First-principles data

| crystal | symmetry | theory | average volume per atom [Å³/atom] | lab value |
|---|---|---|---|---|
| rhombohedral GeAs2Te4 | R-3m, rhombohedral | r2SCAN+D4 | 27.6 | - |
| Cs5As6F | P-6m2 | r2SCAN+rVV10 | 38.1 | - |
| ScTaO4 | P21/c | DFT-r2SCAN | 11.9 | - |
| rhombohedral Na9RhSi6O18 | R3, rhombohedral | r2SCAN+rVV10 | 11.4 | - |
| HfZrN2 | P63/mmc | DFT-r2SCAN | 11.9 | - |
| Zr4Nb3Pb | Im-3m | DFT-r2SCAN | 21.2 | - |
| hexagonal KY2CCl2 | P63/mmc, hexagonal | DFT-r2SCAN | 21.8 | - |
| tetragonal Ag2MgGeS4 | I-4, tetragonal | DFT-r2SCAN | 22.4 | - |
| monoclinic nitrosonium hexafluorophosphate | Pc, monoclinic | r2SCAN+rVV10 | 11.5 | - |
| tetragonal yttrium platinum borocarbide | I4/mmm, tetragonal | DFT-r2SCAN | 12.8 | - |
| orthorhombic Zr2NbC2N | Immm, orthorhombic | DFT-PBEsol | 11.8 | - |
| monoclinic Na6Cu3Ti2GeO12 | C2/m, monoclinic | r2SCANh | 10.4 | - |
| chalcopyrite BeSnAs2 | I-42d | HSE06+D3 | 21.2 | - |
| rhombohedral GaS2 | R3m, rhombohedral | rev-vdW-DF2 | 24.1 | - |
| trigonal Li3MgB6C6 | P312, trigonal | DFT-r2SCAN | 8.6 | - |
| tetragonal La2Pd11Ga3Th4O10 | P4mm, tetragonal | DFT-r2SCAN | 15.7 | - |
| rhombohedral Li3GeSb3Te7 | R3m, rhombohedral | DFT-r2SCAN | 28.5 | - |
| orthorhombic KUS3 | Cmcm, orthorhombic | DFT-r2SCAN | 26.9 | - |
| Cu2V2O7 | P21/c | r2SCAN+U | 11.8 | Cu2V2O7 (Fdd2): volume = 12.71 Å³/atom (diffraction) |
| trigonal Co6C9Te8 | P-3m1, trigonal | DFT-r2SCAN | 17.0 | - |
| orthorhombic Ba16NiZn2Si29 | Pmm2, orthorhombic | r2SCAN+rVV10 | 24.9 | - |
| Cd2OSe | I-42d | DFT-r2SCAN | 21.6 | - |
| Ti2AlGe3 | Amm2 | DFT-r2SCAN | 15.8 | - |
| Tl2Ti2O7 | P43212 | DFT-r2SCAN | 12.0 | - |
| WSbI | P63mc | r2SCAN+rVV10 | 25.4 | - |
| tetragonal BaSrHgGe | P4/nmm, tetragonal | DFT-r2SCAN | 31.8 | - |
| tetragonal iron germanium sulfide | I-4, tetragonal | r2SCANh | 20.9 | - |
| trigonal CdInGeAsSeBr2 | P3m1, trigonal | r2SCANh | 29.0 | - |
| monoclinic HgTe6 | C2, monoclinic | DFT-r2SCAN | 35.1 | - |
| orthorhombic GeSb2O5 | Cmc21, orthorhombic | PBE0 | 14.7 | - |
| tetragonal Li2CaSiTe4 | I-42m, tetragonal | r2SCAN+rVV10 | 28.4 | - |
| tetragonal Pt2Cu5Be5 | P4/nmm, tetragonal | DFT-r2SCAN | 10.5 | - |